Simulation summary

DFT (PBEsol) gives a (010) surface slab of SrNiF<sub>4</sub> (film thickness ~7 Å, plane indexed on the ordered lattice, H replacing the outermost F atoms) a valence band maximum below the vacuum level of 4.99 eV.

TASK predicts that the (001) surface of YAgSe2 [P-421m] (12.8 Å film) has a valence band maximum below the vacuum level of 5.38 eV.

hybrid DFT (HSE06) predicts that the (001) surface of WTiO4 [P21] (10.1 Å film) has a valence band maximum below the vacuum level of 6.25 eV.

hybrid DFT (HSE06) predicts that the (11-20) surface plane of CaZrP<sub>2</sub> [#160] (3.8 Å thick layer) has a valence band maximum below the vacuum level of 4.81 eV.

DFT (PBEsol) predicts that the (11-20) surface of ZnHfN2 [P3m1] (4.8 Å film) has a valence band maximum below the vacuum level of 4.32 eV.

DFT-LDA predicts that the (11-20) surface plane of MgZn<sub>2</sub>O<sub>3</sub> [#164] (9.0 Å thick layer) has a valence band maximum below the vacuum level of 5.36 eV.

mBEEF predicts that the (11-20) surface of CsRbCd2P2 [P-3m1] (11.0 Å film) has a valence band maximum below the vacuum level of 3.76 eV.

DFT (PBEsol) gives the (10-11) surface plane of KSnF<sub>3</sub> [#148] (21.4 Å thick layer) a valence band maximum below the vacuum level of 4.99 eV.

HISS predicts that the (11-20) surface of AlBAs2 [R3m] (9.2 Å film) has a valence band maximum below the vacuum level of 5.72 eV.

DFT (PBEsol) gives the (001) surface plane of RbHgBr<sub>3</sub> [#12] (5.1 Å thick layer) a valence band maximum below the vacuum level of 6.63 eV.

optB88-vdW gives the (111) surface plane of vacancy-ordered double perovskite Cs<sub>2</sub>TeCl<sub>6</sub> [#225] (18.1 Å thick layer) a valence band maximum below the vacuum level of 6.28 eV.

HISS predicts that substitutional F on the Cl site in a sheet of ZrSe<sub>2</sub>Cl<sub>2</sub> (x_F = 8.33%) has a valence band maximum below the vacuum level of 6.73 eV.

r²SCAN+D3(BJ) predicts that the (010) surface plane of Cs<sub>2</sub>NaVO<sub>4</sub> [#11] (9.2 Å thick layer) has a valence band maximum below the vacuum level of 5.34 eV.

r²SCAN+D4 predicts that the (010) surface plane of ordered Mg<sub>0.25</sub>Zn<sub>0.75</sub>S<sub>0.25</sub>Se<sub>0.75</sub> [#8] (8.0 Å thick layer) has a valence band maximum below the vacuum level of 6.26 eV.

hybrid DFT (HSE06) gives the (010) surface plane of Al<sub>5</sub>NAs<sub>4</sub> [#8] (3.8 Å thick layer) a valence band maximum below the vacuum level of 6.06 eV.

TASK predicts that the (100) surface plane of ordered Hg<sub>0.4</sub>Zn<sub>0.6</sub>S<sub>0.4</sub>Te<sub>0.6</sub> [#44] (8.4 Å thick layer) has a valence band maximum below the vacuum level of 5.20 eV.

SCAN+rVV10 predicts that substitutional S on the O site (site 2 of 2) in a sheet of ScOI (1/8 substitution) (remark: doubtful) has a valence band maximum below the vacuum level of 6.17 eV.

r²SCAN+D3(BJ) gives a two-dimensional structure of Hf<sub>3</sub>S<sub>2</sub>SeTe<sub>3</sub> [#146] (2-layer stack) a valence band maximum below the vacuum level of 4.85 eV.

hybrid DFT (HSE06) gives the (001) surface plane of TlI<sub>3</sub> [#62] (9.6 Å thick layer) a valence band maximum below the vacuum level of 6.79 eV.

DFT (r2SCAN) gives the (100) surface plane of CoPS [#29] (8.0 Å thick layer) a valence band maximum below the vacuum level of 5.20 eV.

TM predicts that the (010) surface plane of LaO<sub>2</sub> [#38] (3.7 Å thick layer) has a valence band maximum below the vacuum level of 3.75 eV.

hybrid DFT (HSE06) gives the (010) surface plane of Mg<sub>3</sub>SSe<sub>2</sub> [#9] (18.6 Å thick layer) a valence band maximum below the vacuum level of 6.80 eV.

HSEsol predicts that a two-dimensional structure of ordered ZrS<sub>1.5</sub>Se<sub>0.5</sub> [#31] (1 monolayer) has a valence band maximum below the vacuum level of 6.72 eV. When ZrS1.5Se0.5 (alloy, P-3m1) is measured, the ionisation energy is 6.74 eV ((001) face, photoemission threshold).

DFT (PBEsol) gives the (10-10) surface plane of PbSnSSe [#166] (6.0 Å thick layer) a valence band maximum below the vacuum level of 4.74 eV.